Calculations on CdPb<sub>3</sub>S<sub>3</sub>Se in R3m, no. 160 with PBEsol yield a computed band gap E<sub>g</sub> of 0.43 eV. With PBEsol, we obtain for CsBrCl<sub>2</sub> in R-3m, no. 166 a Debye temperature (elastic) of 136.7 K. With r2SCAN, we obtain for Al<sub>2</sub>TaNbSe<sub>8</sub> in Immm, no. 71 an electronic DOS in a window of about ±0.4 eV centered on the Fermi energy of 0.204 states/eV per atom. Calculations on YSc6InN8 in Cmmm with PBEsol (remark: without LO-TO splitting) yield a highest optical phonon frequency at Γ of 650 cm^-1. With HSE12s, we obtain for PtCu<sub>2</sub> in Fm-3m, no. 225 (at the lattice parameters of PtAl<sub>2</sub>) a lowest zone-center optical phonon frequency (negative if imaginary) of 148.8 cm^-1. With AM05, we obtain for AgZn<sub>2</sub>InS<sub>4</sub> in I-42m, no. 121 a harmonic average of the effective mass of holes over crystal directions of 0.331 mₑ. Calculations on Ga<sub>3</sub>AlP<sub>2</sub>Sb<sub>2</sub> in Cmm2, no. 35 with B3LYP yield a computed band gap E<sub>g</sub> of 1.18 eV. With PBEsol, we obtain for W<sub>2</sub>IrNi in P4/mmm, no. 123 a heat of formation of -0.12 eV atom⁻¹. With r²SCAN+D3(BJ)-ATM, we obtain for TlGaCl<sub>3</sub>F<sub>3</sub> in P1, no. 1 an electron effective mass of 0.67 mₑ. Calculations on Ni2SiO4 in Fd-3m (+1.5% biaxial strain in the (111) plane) with PBEsol yield a computed band gap E<sub>g</sub> of 0.70 eV. Calculations on TiO<sub>2</sub>-II in Pbcn, no. 60 (ε<sub>biax</sub> = -0.5% in the (001) plane) with TPSS yield a computed band gap E<sub>g</sub> of 2.88 eV. In experiments on TiO2 (Pbcn), the optical gap is 3.18 eV (nanostructure, roughly, taken as an indirect gap, at an unstated temperature, by EELS and diffuse reflectance, on a nanocrystalline powder). With EAM (force field), we obtain for TiTaCu in P4/nmm a bulk modulus K of 106 GPa. With r²SCAN+D3(BJ)-ATM, we obtain for CuAgZnSnS<sub>4</sub> in I-4, no. 82 an atomic volume of 21.0 A^3/atom. Calculations on Ag2TlPO4 in I-42m with PBEsol (remark: without LO-TO splitting) yield a highest optical phonon frequency at Γ of 938 cm^-1. Calculations on AlCu<sub>3</sub> in R-3m, no. 166 with MACE-MPA-0 (machine-learned potential) yield an atomic volume of 12.5 A^3/atom. Calculations on VFe<sub>4</sub>AlSn<sub>2</sub> in R-3m, no. 166 with PBEsol yield a heat of formation of -0.12 eV atom⁻¹.